{"compound": "Cs₂SnP₂Se₆", "space_group": "#14", "expt.": "volume 32.97 Å³/atom (293 K, diffraction)", "method": "MS2", "volume [Å3/atom]": 34.6}
{"compound": "cubic SiB₆", "method": "r²SCAN+D3", "remark": "D3 may have made this false; from a calculation that gave no moduli", "stiffness matrix element C11 [GPa]": 427, "stiffness matrix element C12 [GPa]": 23.3, "stiffness matrix element C13 [GPa]": 23.3, "stiffness matrix element C33 [GPa]": 427, "stiffness matrix element C44 [GPa]": -13.8, "stiffness matrix element C66 [GPa]": -13.8}
{"compound": "D022 VAl₃", "method": "optB86b-vdW", "volume [Å3/atom]": 14.6}
{"compound": "ZrPt", "space_group": "Cmcm", "method": "r²SCAN+rVV10", "lattice parameter a [angstrom]": 3.422, "b-axis lattice constant [angstrom]": 10.366, "c-axis length [angstrom]": 4.274}
{"compound": "rock-salt CrN", "space_group": "Fm-3m", "method": "r²SCAN+rVV10", "theoretical band gap Eg [eV]": 0.27}
{"compound": "double perovskite Sr₂CaWO₆", "space_group": "#14", "expt.": "volume 13.84 Å³/atom (293 K, diffraction)", "method": "B3LYP", "volume [Å3/atom]": 14.2}
{"compound": "powellite (CaMoO₄)", "method": "r²SCAN", "remark": "the highest polar mode's", "zone-center transverse-optic mode frequency ωTO [cm-1]": 800}
{"compound": "ferroelectric LiNbO₃", "expt.": "bulk modulus 117.38 GPa (trigonal, single crystal, 298 K, Hill average of single-crystal constants, adiabatic, ultrasonic pulse)", "method": "RPBE", "bulk elastic modulus [GPa]": 88}
{"compound": "wurtzite CdSe", "space_group": "P63mc", "expt.": "formation enthalpy -142.6 kJ/mol, or -0.739 eV/atom (α, 298.15 K, Knudsen/torsion effusion)", "method": "GGA-PBEsol", "enthalpy of formation [eV/atom]": -0.57}
{"compound": "SbSeI", "space_group": "Pnma", "expt.": "SbSeI (Pnma): highest zone-centre phonon 206 cm⁻¹ (film, Raman scattering)", "method": "vdW-DF2", "remark": "without LO-TO splitting", "top zone-centre optical mode [cm-1]": 189}
{"compound": "ZrAu₂", "space_group": "#139", "method": "LDA", "Zr spin magnetic moment ms [μ_B]": 0.00}
{"compound": "alpha-GeTe", "space_group": "#160", "method": "r²SCANh", "theoretical direct gap Eg^dir [eV]": 1.21}
{"compound": "Mg2GeSe4", "space_group": "Pnma", "method": "GGA-PBE", "volume [Å3/atom]": 24.7}
{"compound": "B20 FeGe", "space_group": "P213", "expt.": "Debye temperature 390 K (cubic B20, single crystal, calorimetric, low-temperature specific heat)", "method": "r²SCAN+rVV10", "P-wave velocity [km s⁻¹]": 5.30, "S-wave velocity VS [km s⁻¹]": 3.11, "Debye temperature θD [K]": 440}
{"compound": "scheelite SrWO₄", "system": "geometry optimized with r2SCAN", "method": "G0W0@r²SCAN, plus r²SCAN's shift by spin-orbit coupling", "theoretical band gap Eg [eV]": 7.03}
{"compound": "rock-salt LaN", "expt.": "a = 5.3 Å (NaCl type)", "method": "GGA-PBEsol", "lattice parameter a [angstrom]": 5.252}
{"compound": "CaIrO₃", "space_group": "#63", "method": "optB86b-vdW", "effective isotropic shear modulus μ [GPa]": 76.1, "polycrystalline Young's modulus E [GPa]": 199, "orientation-averaged Poisson's ratio": 0.306, "stiffness matrix element C11 [GPa]": 382, "stiffness matrix element C12 [GPa]": 104, "stiffness matrix element C13 [GPa]": 80.9}
{"compound": "Ni3S2", "space_group": "R32", "expt.": "formation enthalpy -216 kJ/mol (298.15 K, high-temperature oxide-melt solution calorimetry)", "method": "PBE0", "enthalpy of formation [eV/atom]": -0.37}
{"compound": "CdSiO3", "space_group": "P21/c", "expt.": "formation enthalpy -1189 kJ/mol (monoclinic, 298 K)", "method": "revTPSS", "enthalpy of formation [eV/atom]": -2.15}
{"compound": "beryllonite (NaBePO4)", "space_group": "P21/c", "method": "BLYP", "high-frequency dielectric constant ε∞": 2.47}
{"compound": "brucite Mg(OH)₂", "space_group": "#164", "expt.": "C33 46.3 GPa (brucite, trigonal, single crystal, 300 K, Brillouin scattering), C44 21.7 GPa (brucite, trigonal, single crystal, 300 K, Brillouin scattering)", "method": "RPBE", "remark": "it relaxed far from the starting structure", "stiffness matrix element C33 [GPa]": 1.9, "stiffness matrix element C44 [GPa]": 3.4, "stiffness matrix element C66 [GPa]": 40.2}
{"compound": "SrGeO3", "space_group": "Pm-3m", "method": "PBE0", "effective isotropic shear modulus μ [GPa]": 136, "polycrystalline Young's modulus E [GPa]": 331, "orientation-averaged Poisson's ratio": 0.218, "stiffness matrix element C11 [GPa]": 335, "stiffness matrix element C12 [GPa]": 126, "stiffness matrix element C13 [GPa]": 126}
{"compound": "LaTe3", "space_group": "Cmcm", "method": "revPBE+D3", "enthalpy of formation [eV/atom]": -1.11}
{"compound": "KGaSnSe4", "space_group": "I222", "method": "PBE0", "enthalpy of formation [eV/atom]": -0.83}
{"compound": "AgVO₂(IO₃)₂", "space_group": "#56", "method": "r²SCANh", "enthalpy of formation [eV/atom]": -0.89}
{"compound": "rock-salt YbS", "expt.": "volume 22.87 Å³/atom (diffraction)", "method": "PBE+D3", "volume [Å3/atom]": 20.7}
{"compound": "Fe₂BP₃O₁₂", "space_group": "#176", "method": "LAK", "Fe spin magnetic moment ms [μ_B]": 3.99}
{"compound": "CsGdZnTe₃", "space_group": "#63", "expt.": "volume 35.98 Å³/atom (153 K, diffraction)", "method": "revPBE+D3", "volume [Å3/atom]": 35.0}
{"compound": "α-Sb₂O₃", "expt.": "band gap 4.2 eV (senarmontite)", "method": "r²SCAN", "theoretical band gap Eg [eV]": 3.67}
{"compound": "cubic Laves phase YRh₂", "expt.": "formation enthalpy -196 kJ/mol, or -0.678 eV per atom (by direct-synthesis calorimetry)", "method": "RPBE", "enthalpy of formation [eV/atom]": -0.73}
{"compound": "MgAl2O4 spinel", "space_group": "Fd-3m", "expt.": "electronic permittivity 2.95 (square of refractive index, labelled sodium D line)", "method": "revPBE+D3", "high-frequency dielectric constant ε∞": 3.06}
{"compound": "HfAg", "space_group": "P4/nmm", "method": "r²SCAN+rVV10", "enthalpy of formation [eV/atom]": -0.12}